{"formula": "Ba3 H5 I1", "sg": "P-6m2", "xc": "r²SCAN+rVV10", "shear modulus [GPa]": 19, "Young's modulus [GPa]": 48}
{"formula": "C2 N1 Ti3", "sg": "Immm", "xc": "PBEsol", "shear modulus [GPa]": 212, "Young's modulus [GPa]": 508}
{"formula": "SrSn3", "sg": "R-3m", "xc": "r2SCAN", "shear modulus [GPa]": 14, "Young's modulus [GPa]": 35}
{"formula": "silver iron tin selenide (Ag2FeSnSe4)", "sg": "I-4", "xc": "r2SCAN", "shear modulus [GPa]": 14, "Young's modulus [GPa]": 38}
{"formula": "Cs2CaCl4", "sg": "I4/mmm", "xc": "r2SCAN", "shear modulus [GPa]": 9, "Young's modulus [GPa]": 23}
{"formula": "CaYAl4 intermetallic", "sg": "F-43m", "xc": "r2SCAN", "shear modulus [GPa]": 55, "Young's modulus [GPa]": 132}
{"formula": "antimony tritelluride", "sg": "C2/m", "xc": "r²SCAN+rVV10", "shear modulus [GPa]": 10, "Young's modulus [GPa]": 27, "lab value": "Sb2Te3 (R-3m): shear modulus 18 GPa (polycrystal, 300 K, resonant ultrasound), Young's modulus 45 GPa (polycrystal, 300 K, resonant ultrasound)"}
{"formula": "barium copper phosphide (BaCu10P4)", "sg": "C2/m", "xc": "PBEsol", "shear modulus [GPa]": 43, "Young's modulus [GPa]": 116}